Computed values

rock-salt barium telluride (Fm3̄m) by GW (G0W0@PBE) => calculated bandgap energy 2.52 eV
β-tin, +2.4% biaxial strain in the (001) plane by WC (remark: doubtful) => strain energy Es 8.279 meV/atom
rock-salt scandium antimonide by PET-OMat-S (machine-learned potential) => Voigt–Reuss–Hill shear modulus 31.73 GPa, Young's modulus (Voigt–Reuss–Hill average) 81.67 GPa, elastic stiffness constant C11 144.8 GPa, elastic stiffness constant C12 23.36 GPa, elastic stiffness constant C44 19.91 GPa, Voigt-Reuss-Hill Poisson ratio ν_VRH 0.287
cesium hexafluorosilicate (Fm3̄m) by DFT-PBE => calculated direct band gap 6.990 eV
InAlN2 (R3m), +1.6% biaxial strain in the (0001) plane by DFT-PBEsol => harmonic average of the effective mass of holes over crystal directions 0.319 m_0, strain energy Es 6.616 meV/atom, half-trace of the in-plane stress tensor (compression negative) 5.100 GPa
zinc-blende aluminum arsenide, +2.25% uniaxial strain along [111], other dimensions held by GW (G0W0@PBE) => calculated bandgap energy 2.01 eV; vs experimental value: unstrained AlAs (F-43m): band gap = 2.17 eV (298 K)
FeSbV (F4̄3m), on the lattice of NbFeSb by DFT (r2SCAN) (remark: doubtful) => highest spin magnetic moment among all atomic sites 2.077 μ_B
B3 zinc oxide, +1.2% biaxial strain in the (001) plane by DFT-PBE => frequency of the lowest Γ-point optical mode (negative values denote imaginary frequencies) 351.2 cm^-1
beta-tin Si (I41/amd) by DFT (r2SCAN) => volume 15.3 Å³ per atom; vs experimental value: Si (Fd-3m): volume = 20.02 Å³/atom (298 K, diffraction)
cubic sodium sulfide, at 8 GPa by GLLB-SC => electron band mass 0.37 m_0
Pt (Fm-3m), +1.5% biaxial strain in the (001) plane by DFT-PBE => volume 15.7 Å³ per atom; vs experimental value: unstrained Pt (Fm-3m): volume = 15.09 Å³/atom (diffraction)
Ca₄O₃Se (Pm3̄m) by DFT-PBEsol => isotropic aggregate VS 4.072 km/s, θD from elastic constants 519.9 K